We ran DFT-r2SCAN on Au1 Ga1 Mn1 (No. 194) and found that its largest site-resolved magnetic moment is 4.17 Bohr magnetons, its volume magnetization μ0M is 0.00 T, its spin polarization ratio at the Fermi energy (absolute value) is 0.00 % and its FM stabilisation energy against the most favourable competing order is -32 meV per magnetic atom.

When Fe3 La2 O7 (No. 4) is calculated with DFT-r2SCAN, the largest site-resolved magnetic moment is 3.54 Bohr magnetons, the volume magnetization μ0M is 0.00 T and the FM stabilisation energy against the most favourable competing order is -133 meV per magnetic atom.

We ran r2SCAN+U+rVV10 on BiV3O6 (P21/c) and found that its largest site-resolved magnetic moment is 1.51 Bohr magnetons, its volume magnetization μ0M is 0.00 T and its FM stabilisation energy against the most favourable competing order is -26 meV per magnetic atom.

When Ba3Fe4Zn2As4P2 (I4/mmm) is calculated with DFT-r2SCAN, the largest site-resolved magnetic moment is 2.77 Bohr magnetons, the volume magnetization μ0M is 0.00 T, the spin polarization ratio at the Fermi energy (absolute value) is 0.00 % and the FM stabilisation energy against the most favourable competing order is -346 meV per magnetic atom.

We ran DFT-r2SCAN on Fe14 Mg1 Ni10 O32 (No. 12) and found that its largest site-resolved magnetic moment is 3.85 Bohr magnetons, its volume magnetization μ0M is 0.00 T and its FM stabilisation energy against the most favourable competing order is -254 meV per magnetic atom.

We ran DFT-r2SCAN on Cr2Ga3Si (Cmmm) and found that its largest site-resolved magnetic moment is 2.86 Bohr magnetons, its volume magnetization μ0M is 0.00 T, its spin polarization ratio at the Fermi energy (absolute value) is 0.00 % and its FM stabilisation energy against the most favourable competing order is -145 meV per magnetic atom.

When O5 Ru1 W1 (No. 5) is calculated with r2SCAN+rVV10, the largest site-resolved magnetic moment is 1.08 Bohr magnetons, the volume magnetization μ0M is 0.00 T and the spin polarization ratio at the Fermi energy (absolute value) is 0.00 %.

We ran r2SCAN+U on Fe3GaO6 (R-3m) and found that its largest site-resolved magnetic moment is 4.03 Bohr magnetons, its volume magnetization μ0M is 0.00 T and its FM stabilisation energy against the most favourable competing order is -229 meV per magnetic atom.

We ran DFT-r2SCAN on AlOsO4 (Cmmm) and found that its largest site-resolved magnetic moment is 1.04 Bohr magnetons, its volume magnetization μ0M is 0.00 T, its spin polarization ratio at the Fermi energy (absolute value) is 0.00 % and its FM stabilisation energy against the most favourable competing order is -42 meV per magnetic atom.

When B4 Mn1 W2 (No. 71) is calculated with DFT-r2SCAN, the largest site-resolved magnetic moment is 3.32 Bohr magnetons, the volume magnetization μ0M is 0.00 T, the spin polarization ratio at the Fermi energy (absolute value) is 0.00 % and the FM stabilisation energy against the most favourable competing order is -107 meV per magnetic atom.

We ran r2SCAN+U on YNiNbO5 (P21/c) and found that its largest site-resolved magnetic moment is 1.63 Bohr magnetons, its volume magnetization μ0M is 0.00 T and its FM stabilisation energy against the most favourable competing order is -9 meV per magnetic atom.

We ran r2SCAN+rVV10 on Ni2 O5 W1 (No. 2) and found that its largest site-resolved magnetic moment is 1.62 Bohr magnetons, its volume magnetization μ0M is 0.00 T and its FM stabilisation energy against the most favourable competing order is -13 meV per magnetic atom.

We ran DFT-r2SCAN on Hf4 La1 Mo2 (No. 71) (remark: the magnetic order is undecided) and found that its largest site-resolved magnetic moment is 0.20 Bohr magnetons, its volume magnetization μ0M is 0.07 T, its spin polarization ratio at the Fermi energy (absolute value) is 17 % and its FM stabilisation energy against the most favourable competing order is -2 meV per magnetic atom.

When Fe9F31 (Amm2) is calculated with r2SCAN+U, the largest site-resolved magnetic moment is 4.09 Bohr magnetons and the volume magnetization μ0M is 0.00 T.

We ran DFT-r2SCAN on pyrochlore Mn₂Sc₂O₇ and found that its largest site-resolved magnetic moment is 2.54 Bohr magnetons, its volume magnetization μ0M is 0.64 T and its FM stabilisation energy against the most favourable competing order is 1 meV per magnetic atom.

When RbMn2AsTe (I4mm) is calculated with r2SCAN+rVV10, the largest site-resolved magnetic moment is 4.04 Bohr magnetons, the volume magnetization μ0M is 0.00 T and the FM stabilisation energy against the most favourable competing order is -383 meV per magnetic atom.

We ran DFT-r2SCAN on MnCo3Ga4 (P4/mmm) and found that its largest site-resolved magnetic moment is 3.19 Bohr magnetons, its volume magnetization μ0M is 0.26 T, its spin polarization ratio at the Fermi energy (absolute value) is 18 % and its FM stabilisation energy against the most favourable competing order is 11 meV per magnetic atom.

We ran r2SCAN+U+rVV10 on F2 Se1 W1 (No. 157) (remark: the magnetic order is undecided) and found that its largest site-resolved magnetic moment is 1.51 Bohr magnetons, its volume magnetization μ0M is 0.16 T and its FM stabilisation energy against the most favourable competing order is 0.0 meV per magnetic atom.

We ran r2SCAN+U+rVV10 on Fe2 Ga1 In3 O9 (No. 63) and found that its largest site-resolved magnetic moment is 3.86 Bohr magnetons, its volume magnetization μ0M is 0.00 T and its FM stabilisation energy against the most favourable competing order is -145 meV per magnetic atom.

We ran DFT-r2SCAN on Fe3 N1 (No. 20) and found that its largest site-resolved magnetic moment is 2.55 Bohr magnetons, its volume magnetization μ0M is 0.00 T, its spin polarization ratio at the Fermi energy (absolute value) is 0.00 % and its FM stabilisation energy against the most favourable competing order is -28 meV per magnetic atom. In the lab, Fe3 N1 (P6322) shows an ordered moment of 2 μB (powder, for Fe, SQUID magnetometry). In the lab, Fe3 N1 (ε, P6322) shows a saturation magnetisation of 1.407 T (298 K).

When Er1 Fe3 N4 (No. 152) is calculated with DFT-r2SCAN (remark: 4f moments left out; the magnetic order is undecided), the largest site-resolved magnetic moment is 3.35 Bohr magnetons and the volume magnetization μ0M is 0.21 T.

When DyYbHf (P312) is calculated with DFT-r2SCAN (remark: 4f moments left out; the magnetic order is undecided), the largest site-resolved magnetic moment is 0.18 Bohr magnetons, the volume magnetization μ0M is 0.00 T, the spin polarization ratio at the Fermi energy (absolute value) is 0.00 % and the FM stabilisation energy against the most favourable competing order is -2 meV per magnetic atom.

We ran r2SCAN+U+rVV10 on F7 Fe1 Se1 (No. 160) (remark: the magnetic order is undecided) and found that its largest site-resolved magnetic moment is 4.02 Bohr magnetons, its volume magnetization μ0M is 0.12 T and its FM stabilisation energy against the most favourable competing order is -63 meV per magnetic atom.

When MoPO4 (Imma) is calculated with r2SCAN+U, the largest site-resolved magnetic moment is 1.78 Bohr magnetons, the volume magnetization μ0M is 0.00 T and the FM stabilisation energy against the most favourable competing order is -40 meV per magnetic atom.

We ran DFT-r2SCAN on B2 Fe4 V9 (No. 65) and found that its largest site-resolved magnetic moment is 2.34 Bohr magnetons, its volume magnetization μ0M is 0.00 T and its spin polarization ratio at the Fermi energy (absolute value) is 0.00 %.

We ran DFT-r2SCAN on Co1 Nb2 P1 (No. 11) and found that its largest site-resolved magnetic moment is 0.57 Bohr magnetons, its volume magnetization μ0M is 0.13 T, its spin polarization ratio at the Fermi energy (absolute value) is 11 % and its FM stabilisation energy against the most favourable competing order is 8 meV per magnetic atom.

When C2 Mn2 V3 (No. 139) is calculated with DFT-r2SCAN, the largest site-resolved magnetic moment is 2.61 Bohr magnetons, the volume magnetization μ0M is 0.59 T and the spin polarization ratio at the Fermi energy (absolute value) is 26 %.

When MnHfN2 (Pna21) is calculated with DFT-r2SCAN, the largest site-resolved magnetic moment is 3.80 Bohr magnetons, the volume magnetization μ0M is 0.00 T and the FM stabilisation energy against the most favourable competing order is -180 meV per magnetic atom.

We ran DFT-r2SCAN on Co1 P4 Sr5 (No. 63) and found that its largest site-resolved magnetic moment is 1.88 Bohr magnetons, its volume magnetization μ0M is 0.00 T and its FM stabilisation energy against the most favourable competing order is -102 meV per magnetic atom.

We ran DFT-r2SCAN on Co1 Hf2 Mn3 (No. 194) (remark: the magnetic order is undecided) and found that its largest site-resolved magnetic moment is 3.04 Bohr magnetons, its volume magnetization μ0M is 1.04 T, its spin polarization ratio at the Fermi energy (absolute value) is 19 % and its FM stabilisation energy against the most favourable competing order is 1 meV per magnetic atom.

We ran DFT-r2SCAN on Ba3Mn4Zn4As4Te5 (P-4m2) and found that its largest site-resolved magnetic moment is 3.98 Bohr magnetons, its volume magnetization μ0M is 0.00 T and its FM stabilisation energy against the most favourable competing order is -422 meV per magnetic atom.

When V2SiO4 (Fd-3m) is calculated with r2SCANh, the largest site-resolved magnetic moment is 2.13 Bohr magnetons, the volume magnetization μ0M is 0.00 T and the FM stabilisation energy against the most favourable competing order is -385 meV per magnetic atom.